Computed values

## orthorhombic Cu3AsS4
r²SCAN results
a-axis lattice constant: 7.374 Å
b-axis length: 6.406 Å
c-axis length: 6.127 Å
volumetric mass density: 4.519 g/cc
average nearest-neighbor distance ⟨dNN⟩: 2.256 Å
min. S–1NN distance: 2.237 Å
experiment: a = 7.426, b = 6.452, c = 6.163 Å (diffraction, on the paper's own axes), density = 4.45 g/cm³ (enargite)

## MoP [P-6m2]
GGA-PBEsol results
remark: without LO-TO splitting
ω_max(Γ): 411 1/cm
experiment: highest zone-centre phonon = 409 cm⁻¹ (single crystal, Raman at room temperature)

## cubic MnCo [#221]
v2-sregTM results
magnetic moment per atom: 2.02 μ_B/atom

## In2SeI4 [I4/mmm]
optB88-vdW results
remark: without LO-TO splitting
ω_max(Γ): 136 1/cm

## tetragonal AgGa3P2Se2 [#115]
GGA-PBEsol results
Debye temperature derived from elastic moduli: 290.9 K

## tetragonal Ta2Ru3Al [#123]
SevenNet-l3i5 (machine-learned potential) results
elastic tensor component C44: 15.19 GPa
VRH Poisson's ratio: 0.442
polycrystalline P-wave velocity: 4.836 km/s
S-wave velocity of the polycrystalline material: 1.564 km/s
Debye temperature derived from elastic moduli: 213.8 K

## ZrTi2Se6 [R-3], +4.5% biaxial strain in the (0001) plane, other dimensions held
HSE06+D3(BJ) results
calculated Eg^dir: 0.689 eV
strain energy: 40.18 meV atom⁻¹
average in-plane stress (tensile positive): 6.124 GPa

## Ga3AlAsBi3 [Pmm2]
HSE results
near-Fermi-level density of states (DOS, window half-width ≈ 0.2 eV): 0.011 states/eV per atom

## orthorhombic TaRh2Cu [#47]
MACE-MPA-0 (machine-learned potential) results
ΔHf: -0.43 eV/atom

## HfNi3Zn4 [I4/mmm], on the lattice of HfTi3Zn4
SCAN results
magnetic moment per atom: 0.24 μ_B/atom

## orthorhombic VNO2F6 [#65], at 2 GPa
vdW-DF2 results
cell volume per atom: 11.5 Å^3/atom

## trigonal SrMg2P2 [#164], +2.4% uniaxial strain along [0001]
N12-SX results
calculated band gap: 2.09 eV

## monoclinic Ga3In2As4Sb [#8]
GGA-PBEsol results
ΔHf: -0.21 eV/atom

## cubic SrCaIn4O8 [#216], on the lattice of SrCaSc4O8
r²SCAN results
remark: without LO-TO splitting
ω_max(Γ): 668 1/cm

## monoclinic La3Y3Bi3Te2Se [#8], at 3 GPa
r²SCAN results
lowest optical-branch frequency at the BZ center (negative for an imaginary mode): 51.46 1/cm

## hexagonal LaNi3Cu2 [#191]
GGA-PBEsol results
ρ(300 K): 17.2 μΩ·cm

## monoclinic LuBiO4 [#13]
HSE results
remark: doubtful
K0: 153 GPa

## NiAs-type PtSn [#194], -0.75% biaxial strain in the (0001) plane
revTPSS results
near-Fermi-level density of states (DOS, window half-width ≈ 0.2 eV): 0.350 states/eV per atom
Fermi-surface average of vF: 10.06 10⁵ m/s
strain energy: 1.939 meV atom⁻¹
average in-plane stress (tensile positive): -2.133 GPa

## CuNbAl2 [P4/mmm], on the lattice of TiNbAl2
GGA-PBEsol results
near-Fermi-level density of states (DOS, window half-width ≈ 0.2 eV): 0.311 states/eV per atom
Fermi-surface average of vF: 5.361 10⁵ m/s

## Au6TaNbS8 [P-4m2]
AM05 results
ΔHf: -0.33 eV/atom

## tetragonal YAu2Si2 [#139]
vdW-DF3-opt2 results
lowest optical-branch frequency at the BZ center (negative for an imaginary mode): 45.87 1/cm

## tetragonal Ag2ZnCd [#119], on the lattice of Ag2ZnIn
GGA-PBEsol results
ρ(300 K): 6.4 μΩ·cm

## monoclinic In2Ga4SbP5 [#8]
GGA-PBEsol results
ΔHf: -0.24 eV/atom

## orthorhombic Au5Tl [#65]
BLYP results
ΔHf: 0.10 eV/atom